Computed values

When ZrSnTe (P4/nmm) (same cell size and shape as ZrGeTe) is calculated with PBE, the density of states within about 0.2 eV of the Fermi energy is 0.265 states/eV per atom, the Hill-averaged shear modulus GH is 73.64 GPa, the Hill Young's modulus EH is 187.1 GPa, the elastic stiffness c11 is 210.6 GPa, the elastic stiffness c12 is 131.8 GPa and the elastic stiffness c13 is 83.14 GPa. We ran PBEsol on In₃PAsSb (P3m1) (remark: doubtful) and found that its Hill-averaged shear modulus GH is 21.31 GPa, its Hill Young's modulus EH is 56.33 GPa, its elastic stiffness c11 is 82.31 GPa, its elastic stiffness c12 is 43.15 GPa, its elastic stiffness c13 is 30.69 GPa and its elastic stiffness c33 is 100.1 GPa. When SrPbHf₂O₆ (P4/nbm) is calculated with PBEsol, the harmonic mean of the directional hole effective masses is 1.351 m_0 and the E − E(I-42m ordering) is 0.477 meV/atom. When lanthanum copper oxysulfide (LaCuOS) (P4/nmm) is calculated with PBE (remark: without LO-TO splitting), the top zone-centre optical mode is 450 cm-1. When Cd₂ZnSeTe₂ (Imm2) is calculated with LDA, the volume per atom is 29 Å3/atom. When Pd2In (P63/mmc) is calculated with revPBE, the density of states within about 0.2 eV of the Fermi energy is 0.360 states/eV per atom. We ran HSE06 on InAl3N4 (P3m1) (at 4 GPa) and found that its calculated Eg is 2.6 eV. We ran r2SCAN on C15 CaAl₂ and found that its unit-cell edge length a is 7.986 angstrom, its density is 2.453 g cm⁻³ and its nearest-neighbor distance averaged over all atoms is 2.986 angstrom. Experiment gives CaAl2 (Fd-3m) a = 8.02 Å (C15 Laves) and a density of 2.405 g/cm³ (X-ray density). When K₄AgAuP₂ (C2/m) (100% unlike-species pairs, C2/m ordering) is calculated with PBE, the calculated Eg is 1.1 eV. We ran rSCAN on MoWSSe₃ (P3m1) (remark: doubtful: it includes the strain energy of another functional's geometry) and found that its formation energy from the elements is -0.8 eV atom⁻¹. When Ni₃Ag₃Sn₂ (P-4m2) ((110) biaxial strain, ε = -1%) is calculated with PBE, the density of states within about 0.2 eV of the Fermi energy is 0.533 states/eV per atom. We ran r2SCAN on Ta3WN4 (Imm2) (+2% biaxial strain in the (010) plane) and found that its density of states within about 0.2 eV of the Fermi energy is 0.264 states/eV per atom, its strain-induced change in total energy is 19.69 meV/atom and its average in-plane stress (σxx + σyy)/2 (tensile > 0) is 14.48 GPa. We ran WC on zincblende zinc sulfide (F-43m) (+2.4% uniaxial deformation along [111]) and found that its volume per atom is 19 Å3/atom. As measured, unstrained ZnS (F-43m) has a volume of 19.84 Å³/atom (diffraction). When Mn2CoNi (Pmmm) (-1% biaxial strain in the (001) plane) is calculated with PBEsol, the density of states within about 0.4 eV of the Fermi energy is 1.259 states/eV per atom, the maximum atom-resolved spin moment is 2.077 μ_B, the strain-induced change in total energy is 3.078 meV/atom and the average in-plane stress (σxx + σyy)/2 (tensile > 0) is -4.853 GPa. We ran MACE-MPA-0 (machine-learned potential) on La₃Y₃TaNbSe₁₄ (P1) and found that its compression modulus is 38 GPa. We ran LDA on PbCd₂SeTe₂ (Imm2) and found that its electron effective mass m* is 0.30 m_0.